Calculations on alamosite (PbSiO3) with revPBE+D3 yield a theoretical energy band gap of 3.22 eV. With BLYP, we obtain for trigonal As2 Mn2 Sr1 (P-3m1) a theoretical energy band gap of 0.05 eV. With HSEsol, we obtain for chalcostibite CuSbS2 (Pnma) a theoretical energy band gap of 1.65 eV. Experiment gives it a band gap of 1.4 eV (powder, diffuse reflectance). With HSEsol, we obtain for alpha-SnSe (Pnma) a theoretical energy band gap of 0.91 eV. When it is measured, the band gap is 0.9 eV (orthorhombic GeS type). Calculations on monoclinic Ba2 Cl1 Cs1 S4 Sn1 (P21/c) with r2SCAN0 yield a theoretical energy band gap of 4.85 eV. Experiment gives Ba2 Cl1 Cs1 S4 Sn1 (α, monoclinic) a band gap of 2.6 eV. With vdW-DF-cx, we obtain for monazite-type LaVO4 a theoretical energy band gap of 3.51 eV. Experimentally, it has a band gap of 3.5 eV (monoclinic monazite, powder). With r²SCAN, we obtain for cubic CsPbCl3 (Pm-3m) a theoretical energy band gap of 2.46 eV. Calculations on orthorhombic Br1 O1 Ti1 (Pmmn) with vdW-DF2 yield a theoretical energy band gap of 0.00 eV. In experiments on it, the band gap is 1.65 eV (bulk). Calculations on orthorhombic Cl3 Hg1 Tl1 (Pnma) with r2SCANh yield a theoretical energy band gap of 3.79 eV. As measured, Cl3 Hg1 Tl1 (Pnma) has a band gap of 2.74 eV (single crystal, 292 K, optical absorption edge). With DFT-LDA, we obtain for orthorhombic O3 Sr1 Zr1 (Pnma) a theoretical energy band gap of 3.78 eV. Calculations on monoclinic Nb2 O15 Pb2 Se4 (C2/c) with PBE+D3 yield a theoretical energy band gap of 2.75 eV. Experiment gives Nb2 O15 Pb2 Se4 (monoclinic) a band gap of 3.15 eV. Calculations on wurtz-stannite Cu2MgSiS4 with HSE06+D3 yield a theoretical energy band gap of 3.25 eV. In experiments on it, the band gap is 3.2 eV (orthorhombic).